DFT results

| crystal | symmetry | case | functional | result | experimental value |
|---|---|---|---|---|---|
| AlCu3(100) surface | Pmmn | 4.2-Å-thick slab | PBE | density of states within about 0.2 eV of the Fermi level 0.410 states/eV per atom | - |
| TaNbSi | P3m1 | (11-20) surface, 6.7 Å film | PBE | density of states within about 0.2 eV of the Fermi level 0.694 states/eV per atom | - |
| awaruite (FeNi3) | - | - | LDA | density of states within about 0.2 eV of the Fermi level 0.810 states/eV per atom; mean Fermi velocity 2.976 10⁵ m/s; spin polarisation near the Fermi level -59.91 %; largest spin moment on one atom 2.792 μB | ordered moment 2.97 μB (for Fe, neutron diffraction) |
| 2H-NbS2 | - | sheet, 3L | LDA | density of states within about 0.2 eV of the Fermi level 0.834 states/eV per atom | - |